Sr₂Nb₂S₇ (Cmc2₁, #36) was studied in r2SCAN, where its formation energy from the elements equals -1.51 eV per atom. laitakarite (Bi₄Se₃) (ε_biax = +3% in the (0001) plane, all other strains zero) was studied in GFN1-xTB (tight binding), where its strain energy per atom equals 24.29 meV per atom and its ⟨σ∥⟩ (tension positive) equals 4.316 GPa. Within HSE06, NbIrTiAl (F4̄3m, #216) (remark: not the ground state) is found to have a density of electronic states g(E) within roughly 0.2 eV on either side of the Fermi level of 0.069 states/eV per atom, a spin polarization near EF of 65.36 % and a maximum site-projected spin moment of 1.795 Bohr magnetons. Within HSE06, Al₄NP₂Sb (P3m1, #156) is found to have a calculated bandgap of 0.00 eV. rhombohedral GeTe (under +1.5% shear between [0001] and [11̄00]) was studied in HISS+SOC, where its calculated bandgap equals 0.68 eV. Experiment gives unstrained GeTe (distorted rock salt, R3m) a band gap of 0.6 eV. InGaAs₂ (Cm, #8) was studied in r2SCAN, where its V/N equals 25.5 A^3/atom. Within r2SCAN+rVV10, SnWMoSe₆ (Cm, #8) is found to have a volumetric mass density of 7.124 g/cm^3, a mean nearest-neighbour distance of 2.561 Å, an a-axis length of 16.69 Å, a b-axis length of 3.441 Å, a unit-cell edge length c of 7.511 Å and a conventional-cell β of 109.4 °. BaSr₂CaO₄ (Cmmm, #65) ((001)-plane biaxial strain: -0.8%) was studied in PET-OMat-S (machine-learned potential), where its strain energy per atom equals 1.290 meV per atom and its ⟨σ∥⟩ (tension positive) equals -1.431 GPa.